compound  symmetry  case  lab value  functional  volume [Å³ per atom]
hcp Ag  #194  hcp (A3) input geometry  volume 17.81 Å³/atom (diffraction)  EAM (force field)  17.1
alpha-CsCl  -  -  volume 35.04 Å³/atom (diffraction)  PET-OMAD-S (machine-learned potential)  33.5
B2NAs  #115  ε_[110] = -1.5%, uniaxial  -  r²SCAN  9.5
HfScN2  P4/nmm  2 + 2 superlattice  -  SevenNet-l3i5 (machine-learned potential)  11.6
cubic CdS  #216  biaxially strained by -1.2% in the (001) plane  unstrained CdS (F-43m): volume 24.81 Å³/atom (diffraction)  WC  24.6
Cu2BaSe2  #139  -  volume 21.52 Å³/atom (diffraction)  GGA-PBEsol  20.6
TaWCSi  #156  -  -  GGA-PBEsol  13.0
In2Bi  #225  -  -  DFT-LDA  32.6
WZrC2  #187  -  -  r²SCAN  11.4
PbBrCl  #129  -  -  PET-OMAD-S (machine-learned potential)  28.6
B1 SrTe  -  -  -  GGA-PBE  38.0
AlB2-type ZrB2  #191  biaxially strained by -0.8% in the (11-20) plane  unstrained ZrB2 (P6/mmm): volume 10.18 Å³/atom (diffraction)  GGA-PBE  10.1
omega-phase Ti  -  at a pressure of 8 GPa  Ti (P63/mmc) at ambient pressure: volume 17.64 Å³/atom (diffraction)  r²SCAN  16.0
AlSb  F-43m  +1.5% biaxial strain in the (001) plane  unstrained AlSb (F-43m): volume 28.86 Å³/atom (diffraction)  PBE+SOC  30.7
CuAu-ordered Ga2SbAs  #115  -  -  PET-OMAD-S (machine-learned potential)  25.5
Ti2ZrC3  #164  -  -  PET-OMAD-S (machine-learned potential)  10.9